Simulation summary

PBE gives HgZnSSe (P3m1) (-3% biaxial strain in the (0001) plane) a strain normal to the (0001) plane of 2.195 %.
PBEsol predicts that vacancy-ordered double perovskite Cs2SnI6 (uniaxial strain ∥ [001]: +1%) has a calculated band gap of 0.0 eV.
HSEsol gives ordered AlP0.75As0.25 (R3m, No. 160) a calculated smallest direct gap of 2.951 eV.
optB88-vdW predicts that WC-type NbN (P-6m2, No. 187) ((0001) biaxial strain, ε = -1%) has a lowest optical phonon at the zone centre (negative if imaginary) of 524.0 cm⁻¹.
PBE+D3(BJ) gives NaLiNbSe2 (P3m1, No. 156) (remark: without LO-TO splitting) a highest zone-center phonon of 280 cm⁻¹.
PBEsol predicts that ordered In0.75Ga0.25Sb0.5P0.5 (Cmm2, No. 35) (at 3 GPa) (remark: without LO-TO splitting) has a highest zone-center phonon of 316 cm⁻¹.
LAK predicts that ordered Sn0.5Si0.5C (Pmm2, No. 25) (at the lattice parameters of GeSiC2) has a density of states within about 0.2 eV of the Fermi level of 0.169 states/eV per atom and a mean Fermi velocity of 8.502 10⁵ m/s.
B3PW91 gives Cd3SeTe2 (P3m1) a calculated smallest direct gap of 1.256 eV.
MACE-MPA-0 (machine-learned potential) gives Sc3Al2GaN6 (Pmm2, No. 25) a volume of 10 Å³ per atom.
PBEsol predicts that costibite CoSbS (Pmn21) (at 5 GPa) has a volume of 16 Å³ per atom. Experiment gives CoSbS (Pmn21) at ambient pressure a volume of 17.15 Å³/atom (diffraction).
PET-OMat-S (machine-learned potential) predicts that GaAsP2Se6 (P2_1, No. 4) has a volume of 28 Å³ per atom.
PBEsol predicts that Nd2O2Se (P-3m1, No. 164) ((0001) biaxial strain, ε = +1%) has a density of states within about 0.2 eV of the Fermi level of 4.997 states/eV per atom, a spin polarisation near the Fermi level of 100 % and a largest spin moment on one atom of 3.019 μB.
SevenNet-0 (machine-learned potential) gives PdCoO2 delafossite a volume of 12 Å³ per atom.
PBE predicts that LuNi4B (P6/mmm, No. 191) has a lattice constant a of 4.909 Å and a lattice constant c of 6.924 Å. In the lab, it shows a = 4.934, c = 6.918 Å (298 K).
MACE-MPA-0 (machine-learned potential) predicts that SrAl2ZrO6 (R32, No. 155) has a volume of 11 Å³ per atom.
PBEsol gives B1 AgCl ((111) biaxial strain, ε = +0.8%) (remark: doubtful) a hole mass (harmonic mean over directions) of 0.624 m_e.
PBE predicts that Co4GeSi3 (R3) (at 7.5 GPa) has a lattice constant a of 6.251 Å, a lattice constant c of 7.715 Å, a density of 7.491 g/cm³, a mean distance to the nearest neighbour of 2.313 Å, a shortest distance from Ge to its first shell of neighbours of 2.349 Å and a longest distance from Ge to its first shell of neighbours of 2.754 Å.
revPBE predicts that ordered PdGe0.5Si0.5 (Pmc2_1, No. 26) (+3.6% [001]/[100] shear strain) has a density of states within about 0.2 eV of the Fermi level of 0.284 states/eV per atom.
PBE+D3(BJ) gives γ-CuBr (F-43m) a volume of 23 Å³ per atom. In experiments on it, the volume is 23.09 Å³/atom (diffraction).
TPSS gives Ga5AlN6 (Cm, No. 8) a calculated band gap of 2.0 eV.
revPBE gives Cs2Cd3N2S (P6/mmm) (on the lattice of Cs2Zn3N2S) a calculated band gap of 1.6 eV.
HSE06+D3(BJ) predicts that In2AlAs3 (P3m1, No. 156) has a calculated band gap of 0.8 eV.
PBE0 predicts that tetragonal WO3 (P4/ncc, No. 130) has a calculated band gap of 3.0 eV. As measured, WO3 (P21/c) has a band gap of 2.6 eV.
WC predicts that ordered Sn0.5Ge0.25Si0.25O2 (Cmmm, No. 65) (uniaxial strain ∥ [001]: -1.2%) has a calculated band gap of 1.4 eV.
PET-OMat-S (machine-learned potential) predicts that rocksalt CrN (Fm-3m, No. 225) (remark: not the ground state) has a bulk modulus of 200 GPa. Measurements on CrN (Fm-3m) find a bulk modulus of 257 GPa (powder, 300 K, synchrotron X-ray diffraction in a large-volume press).
PBEsol gives VSnS4 (Cmmm, No. 65) (at 3 GPa) a magnetic moment of 0.2 μB per atom.
MS2 predicts that otavite (CdCO3) (R-3c) (+4.5% biaxial strain in the (0001) plane, other dimensions held) has a hole mass (harmonic mean over directions) of 1.859 m_e.
MACE-MPA-0 (machine-learned potential) predicts that ordered CsSn0.5Ge0.5Br1.5Cl1.5 (Pmmm, No. 47) has a formation energy of -1.4 eV per atom.
PBEsol gives ordered Mg0.5Zn0.5O (P3m1, No. 156) (P3m1 ordering, 33% unlike pairs) a formation energy of -2.1 eV per atom.
PET-MAD-S 1.6 (machine-learned potential) gives Zn2STe (P3m1) (-2.25% uniaxial strain along [1-100]) a volume of 24 Å³ per atom.
HSEsol gives LiGe2N3 (Cmc2_1, No. 36) (at the lattice parameters of LiSi2N3) a calculated smallest direct gap of 4.974 eV. Experiment gives unstrained LiGe2N3 (Cmc21) a band gap of 3.9 eV (powder, diffuse reflectance).
PBE predicts that ordered Sc0.75In0.25N (Pmmm, No. 47) (+4.5% [100]/[010] shear strain) (remark: without LO-TO splitting) has a highest zone-center phonon of 578 cm⁻¹.